[r2SCAN+U] iron monoxide (C2/c, No. 15): site magnetic moment (max.) = 3.39 Bohr magnetons, μ0M = 0.00 T, energetic preference for ferromagnetism over the lowest-lying alternative ordering = -52 meV per magnetic atom [experimental value: FeO (Fm-3m): ordered moment = 4.03 μB (for Fe, for the composition Fe₀.₉₉O, at 8 K, by neutron diffraction, on a powder)]